Simulation summary

Within HSE, CaHfS3 (Pnma) is found to have a mean atomic volume of 21.9 Å^3/atom.
Within PET-OMat-S (machine-learned potential), Zr5Te4 (I4/m) is found to have a mean atomic volume of 25.4 Å^3/atom. As measured, it has a volume of 24.74 Å³/atom (293 K, diffraction).
Within HSE, CdHg3Se3Te (R3m) is found to have a mean atomic volume of 30.8 Å^3/atom.
SrCoSeO6 (P312) was studied in GGA-PBEsol, where its mean atomic volume equals 12.2 Å^3/atom.
HfTiAg2 (Cmm2) was studied in r²SCAN, where its mean atomic volume equals 18.1 Å^3/atom.
Co2Se3 (R-3c) was studied in r²SCAN, where its mean atomic volume equals 16.5 Å^3/atom.
Within HSE, Zn3CdSSe2Te (Ima2) is found to have a mean atomic volume of 25.1 Å^3/atom.
LaYGa2O6 (R32) was studied in WC, where its mean atomic volume equals 11.5 Å^3/atom.
Within HSE, Ti4MoWP4 (P4/m) is found to have a mean atomic volume of 13.9 Å^3/atom.
Within r²SCAN+rVV10, BaLaNO (R3m) is found to have a mean atomic volume of 19.7 Å^3/atom.
Within r²SCAN, Rb2MgCl2I2 (I4/mmm) is found to have a mean atomic volume of 34.1 Å^3/atom.
Hf4ZnAlN2 (P-6m2) was studied in GGA-PBEsol, where its mean atomic volume equals 15.3 Å^3/atom.
Ni6TiGe4 (P-6m2) was studied in HSE, where its mean atomic volume equals 12.6 Å^3/atom.
Within GGA-PBEsol, SrCoZnP (P4/nmm) is found to have a mean atomic volume of 19.2 Å^3/atom.
Within EAM (force field), CoCu5Al (I4mm) is found to have a mean atomic volume of 12.5 Å^3/atom.
Zr8MoWGe6 (I-42m) was studied in PET-OMat-S (machine-learned potential), where its mean atomic volume equals 18.6 Å^3/atom.
AuPb3 (I-42m) was studied in PET-OMAD-S (machine-learned potential), where its mean atomic volume equals 26.5 Å^3/atom. Experimentally, AuPb3 (I-42m) has a volume of 26.27 Å³/atom (diffraction).
CsCl-type FeSi was studied in MACE-MPA-0 (machine-learned potential), where its mean atomic volume equals 10.2 Å^3/atom.
Co7Pt6 (R-3m) was studied in r²SCAN, where its mean atomic volume equals 13.1 Å^3/atom.
VGaO2 (R-3m) was studied in PET-MAD-S 1.6 (machine-learned potential), where its mean atomic volume equals 10.4 Å^3/atom.
Within HSE, RbIn4I5 (I4/m) is found to have a mean atomic volume of 45.2 Å^3/atom.
Cs2PtF6 (P-3m1) was studied in r²SCAN, where its mean atomic volume equals 18.6 Å^3/atom.
Within PET-OMat-S (machine-learned potential), Pt6Pd5Ga (Immm) is found to have a mean atomic volume of 15.3 Å^3/atom.
Si3C2Ge (Pmn2_1) was studied in GGA-PBEsol, where its mean atomic volume equals 12.8 Å^3/atom.
Hf2IrCo2 (P4/mbm) was studied in GGA-PBEsol, where its mean atomic volume equals 14.8 Å^3/atom.
Within GGA-PBEsol, Ag2Fe2Rh8Al3Ga (I4/mmm) is found to have a mean atomic volume of 13.7 Å^3/atom.
Au2Ni3Sn2 (R-3m) was studied in r²SCAN, where its mean atomic volume equals 15.7 Å^3/atom.
Pt2NiSi4 (R-3m) was studied in PET-OMat-S (machine-learned potential), where its mean atomic volume equals 15.2 Å^3/atom.
Within MACE-MPA-0 (machine-learned potential), FeCo2 (P2_1/m) is found to have a mean atomic volume of 11.4 Å^3/atom.
Within PET-OMat-S (machine-learned potential), Al3GaS4Se2 (Cm) is found to have a mean atomic volume of 25.3 Å^3/atom.
Within optB88-vdW, YF3 (Pm-3m) is found to have a mean atomic volume of 20.7 Å^3/atom. Experiment gives YF3 (Pnma) a volume of 11.96 Å³/atom (diffraction).
Within GGA-PBEsol, SrGaSb (Pnma) is found to have a mean atomic volume of 29.6 Å^3/atom.